Computed values

Measurements on CaSi (Cmcm) find a resistivity of 61.8 μΩ cm (CrB type, 300 K, four-point van der Pauw). Calculations on CrB-type calcium monosilicide in Cmcm, no. 63 with DFT (PBEsol) yield an intrinsic resistivity at 300 K of 32.1 μΩ-cm.

In experiments on unstrained Mg (HCP, P63/mmc), the resistivity is 4.5 μΩ cm (298 K). Calculations on hcp magnesium metal (+1.5% (0001) biaxial strain) with DFT (PBEsol) yield an intrinsic resistivity at 300 K of 4.1 μΩ-cm.

Experiment gives Li (Im-3m) a resistivity of 8.55 μΩ cm (273 K, conductivity). With DFT (r2SCAN), we obtain for body-centered cubic lithium metal an intrinsic resistivity at 300 K of 9.8 μΩ-cm.

With DFT (r2SCAN), we obtain for C15 Zn2Zr (under uniaxial strain of -2% in the [001] direction) (remark: doubtful) an intrinsic resistivity at 300 K of 92.5 μΩ-cm.

Calculations on NbTaTi2C4 in P4/mmm, no. 123 (lattice parameters set to Hf2TaNbC4 values) with DFT (PBEsol) yield an intrinsic resistivity at 300 K of 29.2 μΩ-cm.

When unstrained Cu (fcc, Fm-3m) is measured, the resistivity is 1.7 μΩ cm (bulk). With DFT (r2SCAN), we obtain for copper (Cu) (+2.25% (001) biaxial strain) an intrinsic resistivity at 300 K of 1.8 μΩ-cm.

Experimentally, unstrained ZrN (NaCl type, Fm-3m) has a resistivity of 13.6 μΩ cm (298 K). Calculations on rock-salt zirconium mononitride (biaxially strained by -2.25% in the (001) plane, cell otherwise fixed) with DFT (PBEsol) yield an intrinsic resistivity at 300 K of 9.4 μΩ-cm.

As measured, TiAl (phase not stated) at ambient pressure has a resistivity of 48.5 μΩ cm (fused sample). Calculations on gamma titanium aluminide (at 6 gigapascals) with DFT (r2SCAN) yield an intrinsic resistivity at 300 K of 15.5 μΩ-cm.

In experiments on TaAl3 (I4/mmm), the resistivity is 141.9 μΩ cm. Calculations on D022 TaAl3 in I4/mmm with DFT (r2SCAN) (remark: doubtful) yield an intrinsic resistivity at 300 K of 23.0 μΩ-cm.

Calculations on ZrWAlC in P63mc with DFT (PBEsol) yield an intrinsic resistivity at 300 K of 33.7 μΩ-cm.

In the lab, CoAl (Pm-3m) at ambient pressure shows a resistivity of 14 μΩ cm (295 K). Calculations on B2 CoAl in Pm-3m (at 15 GPa) with DFT (r2SCAN) yield an intrinsic resistivity at 300 K of 2.9 μΩ-cm.

Calculations on Pt2La in Fd-3m, no. 227 (lattice parameters set to YPt2 values) with DFT (PBEsol) yield an intrinsic resistivity at 300 K of 27.8 μΩ-cm.